Computed values

Q: What does DFT (PBEsol) give for the (100) surface plane of YMnSi (yttrium manganese silicide) (P4/nmm, tetragonal) (7.8 Å slab)?
A: The net spin moment is 0.60 μB/atom.

Task: estimate the PET-OMat-S (machine-learned potential) result for K2NaAlP2 (potassium sodium aluminum phosphide) (Ibam, orthorhombic).
Answer: bulk modulus B 25 GPa

Q: What does HSE06@PBE give for the (001) surface plane of α-cristobalite SiO2 (P4_12_12, tetragonal) (7.1 Å slab)?
A: The calculated E_g (direct) is 5.442 eV.
In experiments on bulk SiO2 (P42/mnm), the optical gap is 8.75 eV (single crystal, 290 K, optical absorption threshold).

Q: What does DFT (PBEsol) give for the (11-20) surface of Li4Ag2InBi (R3m) (9.3 Å film)?
A: The γ_surf is 0.70 J/m2.

Q: What does DFT (PBEsol) give for KBr (potassium bromide) (Pm-3m, cubic)?
A: The volume per atom is 30.1 Å³/atom.
In the lab, KBr (Fm-3m) shows a volume of 35.94 Å³/atom (diffraction).

Task: estimate the WC result for intermetallic AgZn2 (P6_3/mmc, hexagonal) (remark: doubtful).
Answer: DOS within ~0.4 eV of E_F 0.208 states/eV per atom

Q: What does PET-OMAD-S (machine-learned potential) give for the (010) surface plane of WSiGe (Cmmm, orthorhombic) (15.9 Å slab)?
A: The γ_surf is 1.91 J/m2.

Q: What does DFT (PBE) give for InGa2Al3N6 (indium gallium aluminum nitride) (P3m1, trigonal)?
A: The calculated width of the largest electronic gap close to E_F is 1.076 eV and the calculated E_gap (HOMO-LUMO) is 1.076 eV.

Task: estimate the DFT (PBE) result for a N-on-O substitution (5-fold site) in BaSrTi2O6 (barium strontium titanium oxide) (R3m, rhombohedral) (8.33% N doping).
Answer: net spin magnetization integrated over the cell 1 μ_B and largest atomic spin magnetic moment 0.822 μ_B

Q: What does DFT (PBEsol) give for WMoSi2 (tungsten molybdenum silicide) (P-3m1, trigonal)?
A: The volume per atom is 14.6 Å³/atom.

Q: What does DFT (PBEsol) give for the (100) surface plane of MoP2 (molybdenum phosphide) (C2/m, monoclinic) (14.7 Å slab)?
A: The mean nearest-neighbor separation is 2.391 Å, the slab thickness between the outermost nuclei is 12.98 Å and the shortest interatomic distance is 2.207 Å.

Task: estimate the DFT (PBE) result for the (100) surface plane of TiTaSiGe (Pmn2_1, orthorhombic) (5.2 Å slab).
Answer: workfunction 4.40 eV

Task: estimate the SevenNet-l3i5 (machine-learned potential) result for YAlO3 (yttrium aluminum oxide) (R32, rhombohedral).
Answer: G_VRH 70.81 GPa, E_Hill 185.5 GPa, second-order elastic constant C11 290.9 GPa, second-order elastic constant C12 142.2 GPa, second-order elastic constant C13 104.6 GPa and second-order elastic constant C33 211.9 GPa

Q: What does PBE+D3(BJ) give for a neutral Se vacancy (next to 3 W) in TaWS2Se2 (P3m1) (24-atom cell, from the pure elements)?
A: The E_form is 3.39 eV.

Q: What does HSE06 hybrid DFT give for SnZn2O3 (tin zinc oxide) (Cm, monoclinic)?
A: The calculated band gap E_g is 1.50 eV.

Task: estimate the DFT-LDA result for the (100) surface plane of HfCoNiSi2 (hafnium cobalt nickel silicide) (I-4m2, tetragonal) (7.4 Å slab) (remark: doubtful: it includes the strain energy of another functional's geometry).
Answer: γ_surf 2.69 J/m2

Task: estimate the HSE06 hybrid DFT result for a (100) film of CsHF2 (about 9 Å thick (on the ordered crystal's own axes)).
Answer: electron affinity 0.95 eV

Task: estimate the r2SCAN meta-GGA result for Au (Im-3m) (remark: doubtful).
Answer: DOS within ~0.2 eV of E_F 0.264 states/eV per atom

Task: estimate the PET-OMat-S (machine-learned potential) result for the neutral Sn vacancy (site 2 of 2) in SnSSe (R3m, rhombohedral) (24 atoms per supercell, pure elements as reference).
Answer: E_form 4.99 eV

Task: estimate the PBE+D3(BJ) result for an atomically thin sheet of GaSe (gallium selenide) (P-6m2, hexagonal) (thickness of 2 layers).
Answer: calculated E_g (direct) 1.553 eV
When bulk GaSe (ε, P-6m2) is measured, the smallest direct gap is 2.13 eV (single crystal, 4.2 K, magneto-optical absorption).

Task: estimate the r2SCAN meta-GGA result for the (11-20) surface plane of Mg2ZnO3 (magnesium zinc oxide) (P-3m1, trigonal) (9.0 Å slab).
Answer: E_vac − E_VBM 4.94 eV

Q: What does DFT (PBEsol) give for the (110) surface of zinc-blende ZnS (F-43m) (5.7 Å film)?
A: The E_vac − E_VBM is 5.99 eV.
In experiments on the (110) surface of ZnS (F-43m), the ionisation energy is 7.5 eV ((110) face, photoemission).

Q: What does PW91 give for the (001) surface plane of intermetallic NiAl (P2_13, cubic) (4.6 Å slab)?
A: The DOS within ~0.2 eV of E_F is 0.572 states/eV per atom.

Task: estimate the r2SCAN meta-GGA result for WMo4C5 (tungsten molybdenum carbide) (Amm2, orthorhombic).
Answer: DOS within ~0.2 eV of E_F 0.188 states/eV per atom